post-perovskite CaPtO$_3$ by TASK -> calculated energy gap 1.70 eV
osmium disilicide (OsSi$_2$) [P4/mmm] by DFT-HSE06 -> calculated energy gap 0.00 eV [experimental value: OsSi2 (β-FeSi2 type, orthorhombic, Cmce): band gap 1.4 eV (300 K, indirect)]
SrIrCuZn [R3m] by HSEsol -> calculated energy gap 0.00 eV
Zr$_2$PdAl$_3$ [R-3m] by AM05 -> calculated energy gap 0.00 eV
Mg2NBr [R-3m] by DFT-PBEsol -> calculated energy gap 2.09 eV
ordered BeHg$_{0.5}$Zn$_{0.5}$S$_2$ [Cm], on the lattice of Be2HgZnSe4 by DD-RSH-CAM -> calculated energy gap 2.82 eV
ordered RbKSe$_{0.5}$S$_{0.5}$ [Pmn2$_1$], +1% biaxial strain in the (010) plane by CAM-B3LYP -> calculated energy gap 5.68 eV
InBPSb [R3m], -1.5% uniaxial strain along [0001], other dimensions held by DFT-HSE06 -> calculated energy gap 1.13 eV
BaSe$_2$O$_6$ [R3] by rVV10 -> calculated energy gap 2.09 eV
barium zirconium oxide (BaZrO$_3$) [R-3c] by evGW@r2SCAN -> calculated energy gap 5.27 eV [experimental value: BaZrO3 (perovskite, Pm-3m): band gap 5.0 eV (powder, optical spectroscopy)]
CoPtSi$_4$ [P4/mmm], at 3 GPa by DFT-PBEsol -> calculated energy gap 0.00 eV
MgZn$_5$S$_2$Se$_4$ [Cm], -1% uniaxial strain along [001] by HSE03 -> calculated energy gap 2.57 eV
dicalcium germanate (Ca$_2$GeO$_4$) [Pbam], on the lattice of Ca2SnO4 by DFT-HSE06 -> calculated energy gap 3.95 eV
CsMgZnBO$_3$Br$_2$ [R3] by PBE0 -> calculated energy gap 6.24 eV
CdI2-type hafnium(IV) selenide by rVV10 -> calculated energy gap 0.42 eV [experimental value: band gap 1.13 eV (n-type)]
Ba2AuN [R3m, rhombohedral] by DFT-HSE06 -> calculated energy gap 1.40 eV
ordered InAs$_{0.875}$Sb$_{0.125}$ [P-4m2] by DFT-HSE06 -> calculated energy gap 0.28 eV
Y3Zn2Si [P4/mmm], on the lattice of Y3Zn2Ga by DFT-HSE06 -> calculated energy gap 0.00 eV
CaCo$_2$O$_6$ [P-31m], +1.5% uniaxial strain along [11-20] by DFT-r2SCAN -> calculated energy gap 0.00 eV
K$_2$CdGeS$_4$ [I-4] by DFT-HSE06 -> calculated energy gap 3.42 eV
wolframite nickel tungsten oxide, +2% biaxial strain in the (001) plane, other dimensions held by DFT-r2SCAN (remark: not the ground state) -> calculated energy gap 1.85 eV [experimental value: unstrained NiWO4 (monoclinic wolframite, P2/c): band gap 3.0 eV (powder, 300 K, optical absorption)]
HfZn$_7$ [Fm-3m] by rev-vdW-DF2 -> calculated energy gap 0.00 eV
ordered Sr$_2$SeBr$_{0.5}$Cl$_{1.5}$ [Cm] by DFT-r2SCAN -> calculated energy gap 3.94 eV
InCu [Cmcm] by HSE12+SOC -> calculated energy gap 0.00 eV
ordered CuSn$_{0.5}$Ge$_{0.5}$Te$_2$ [Fmm2], on the lattice of Na2SnGeTe4 by DFT-HSE06 (remark: doubtful) -> calculated energy gap 0.39 eV
ordered InPSTe$_{1.5}$Se$_{1.5}$ [P1] by DFT-HSE06 -> calculated energy gap 1.76 eV
AgZn$_2$AlO$_4$ [I-42m] by DFT-HSE06 -> calculated energy gap 1.92 eV
BaSnP2O8 [C2/m] by DFT-HSE06 -> calculated energy gap 5.97 eV [experimental value: optical gap 3.65 eV (UV absorption edge, UV-Vis absorption)]
chalcopyrite magnesium silicon diphosphide by DFT-HSE06 -> calculated energy gap 2.01 eV [experimental value: band gap 2.34 eV (chalcopyrite, UV-vis-NIR transmittance)]
LaCoAl$_5$ [P4/mmm], at 3 GPa by DFT-HSE06 -> calculated energy gap 0.00 eV
LiNbO3-type zinc metatitanate, +1.6% uniaxial strain along [1-100] by DD-RSH-CAM -> calculated energy gap 5.80 eV [experimental value: unstrained ZnTiO3 (R-3): band gap 3.1 eV]
Ga2AlN2P [P3m1] by SCAN -> calculated energy gap 0.00 eV